Computed values

Compound  Symmetry  lab value  Functional  Result
auricupride (Cu₃Au)  -  Debye temperature 285 K (ordered L1_2, calorimetric)  SCAN  longitudinal sound velocity 4.35 km s⁻¹; shear wave velocity 2.09 km s⁻¹; θD 296 K
CsGeB₃O₇  Pna2₁, no. 33  volume 13.69 Å³/atom (293 K, diffraction)  DFT-HSE06  V/N 14.2 Å³ per atom
Re₂Al  I4/mmm, no. 139  a = 2.98, c = 9.58 Å (powder)  vdW-DF2  cell parameter a 3.055 Å; unit-cell parameter c 9.812 Å
TlBiTe₂  R3̄m, no. 166  a = 4.527 Å (X-ray diffraction)  DFT-PBEsol  cell parameter a 4.501 Å; unit-cell parameter c 23.095 Å